Formula, Space group, Case, experimental value, Theory, Remark, Result
YZrN2, R-3m, -, -, WC, -, D(E) averaged from about 0.4 eV below to about 0.4 eV above EF 0.224 states/eV per atom
(100) CaAuZn3 surface, I4mm, slab thickness = 4.1 Å, -, r2SCAN, -, mean nearest-neighbor separation 2.621 Å; vertical distance between the film's topmost and bottommost nuclei 2.853 Å; shortest interatomic contact 2.530 Å
Pd2NiTe6, P-31m, "neutral V_Te defect, 27-atom supercell, elemental reference states", -, PBEsol, -, E_f 1.61 eV
Sr2Au3Bi, Fmmm, "neutral Bi vacancy, 36-atom cell, from the pure elements", -, PET-OMAD-S (machine-learned potential), -, E_f 1.26 eV
ordered In0.8Ga0.2As0.4Sb0.6, Imm2, -, -, PET-OMat-S (machine-learned potential), -, lowest zone-centre optic mode frequency (negative when imaginary) 32.71 cm^-1
TaMnCo2, Fm-3m, "Mo substituting for Mn, 1 in 8", -, r2SCAN+rVV10, -, D(E) averaged from about 0.4 eV below to about 0.4 eV above EF 0.438 states/eV per atom; near-EF spin polarization 69.70 %; net spin magnetisation per cell 46.6 μ_B; largest local magnetic moment (spin contribution) 3.684 μ_B
HfAuIn, P-6m2, "Mg_In defect, substituted fraction x = 1/12", -, PET-OMat-S (machine-learned potential), -, substitutional energy -0.09 eV
ScSb5Se3Te6, Cm, "2D slab, 2 layers thick", -, MACE-MPA-0+D3(BJ) (machine-learned potential), -, energy of cleavage 0.42 J/m²
InGa2N2As, P3m1, "neutral V_N defect (next to 4 Ga), supercell of 48 atoms", -, LDA, doubtful, net spin magnetisation per cell 0.000 μ_B; largest local magnetic moment (spin contribution) 0.000 μ_B
Cu2SiS3, Imm2, -, Cu2SiS3 (Cc): band gap = 2.56 eV (powder), HSE06, -, theoretical band-gap energy 1.22 eV
(100) Ta4Rh5 surface, I4/mmm, slab thickness = 16.8 Å, -, r2SCAN, -, work function 4.31 eV
Sn5Te6, C2/m, "(110) surface, 12.4 Å film", -, r2SCAN+D3(BJ)-ATM, -, surface energy per unit area 0.30 J/m²
TlMo2O2Cl7, Pmmn, "neutral V_Cl defect (site 1 of 3), supercell of 24 atoms", -, r2SCAN+rVV10, -, average outward relaxation of the first-neighbor shell around the defect 0.152 Å; maximum atomic displacement in the host lattice 0.468 Å
corundum-type divanadium trioxide, R-3c, -, ordered moment = 1.2 μB (for V), SOGGA, -, D(E) averaged from about 0.4 eV below to about 0.4 eV above EF 0.776 states/eV per atom; near-EF spin polarization 49.61 %; largest local magnetic moment (spin contribution) 1.145 μ_B
Sr2YCu3O6, -, "(101) film, about 11 Å thick (on the ordered crystal's own axes), with Zn for the outermost Cu", -, HSE06, -, D(E) averaged from about 0.2 eV below to about 0.2 eV above EF 0.081 states/eV per atom
BaSr2S3, Immm, "Sc_Sr defect, substituted fraction x = 1/10", -, r2SCAN+SOC, doubtful: it includes the strain energy of another functional's geometry, substitutional energy 1.82 eV
TaZn3, P4/mmm, "Al_Zn defect (next to 4 Ta and 8 Zn), substituted fraction x = 1/24", -, r2SCAN+SOC, -, D(E) averaged from about 0.4 eV below to about 0.4 eV above EF 0.262 states/eV per atom
NaCaCoH6, F-43m, "neutral V_Ca defect, 36-atom supercell, elemental reference states", -, LDA, doubtful: it includes the strain energy of another functional's geometry, E_f 7.47 eV
NiAs-type SnCu, P63/mmc, "Pt_Sn defect, substituted fraction x = 1/16", -, AM05, doubtful: it includes the strain energy of another functional's geometry, substitutional energy 0.76 eV
Y4CuSn8, Pmm2, "Hf substituting for Y (site 3 of 4), 1 in 8", -, HSE06, -, D(E) averaged from about 0.4 eV below to about 0.4 eV above EF 0.286 states/eV per atom
(10-10) La6RhSn2 surface, P-62m, slab thickness = 14.7 Å, -, SOGGA, -, D(E) averaged from about 0.2 eV below to about 0.2 eV above EF 1.181 states/eV per atom
ordered Cd0.25Zn0.75Te, P-4m2, "neutral H_i defect, 32-atom supercell, elemental reference states", -, MACE-MPA-0 (machine-learned potential), -, E_f 1.33 eV
(010) Nb4Ni surface, Fmmm, slab thickness = 6.4 Å, -, PBEsol, -, work function 4.47 eV
SnGe4Si, I-4m2, -, -, PBEsol, -, GH 39.70 GPa; VRH-averaged elastic modulus E 98.92 GPa; second-order elastic constant C11 120.1 GPa; second-order elastic constant C12 31.28 GPa; second-order elastic constant C13 44.48 GPa; second-order elastic constant C33 103.3 GPa
(010) Ag2Cr2SiS6 surface, C2/m, slab thickness = 15.4 Å, -, WC, not the ground state; doubtful: it includes the strain energy of another functional's geometry, surface energy per unit area 0.79 J/m²
Sr5N2S2, C2/m, -, -, r2SCAN, -, effective mass of electrons 0.32 m_e
SnGeSi2O8, Pm, "N substituting for O (site 2 of 8), 6.25% N", -, r2SCAN, doubtful, largest local magnetic moment (spin contribution) 0.604 μ_B
Sn4As3S, Cmmm, "neutral V_As defect (site 1 of 2), 32-atom supercell, elemental reference states", -, PBEsol, doubtful, E_f 0.72 eV
NbWSe3Te, P3m1, "Sb_Te defect (site 2 of 2), substituted fraction x = 1/6", -, r2SCAN+rVV10, -, D(E) averaged from about 0.4 eV below to about 0.4 eV above EF 0.535 states/eV per atom
La2YSbP, Pmc21, -, -, vdW-DF-cx, doubtful: it includes the strain energy of another functional's geometry, formation energy from the elements -1.16 eV atom⁻¹
(100) HfNb2Ga2 surface, P4/mbm, slab thickness = 14.0 Å, -, PBEsol, -, work function 4.03 eV
MgHg3SeTe3, R3m, "(11-20) surface, 9.1 Å film", -, PBEsol, -, E_vac − E_VBM 5.21 eV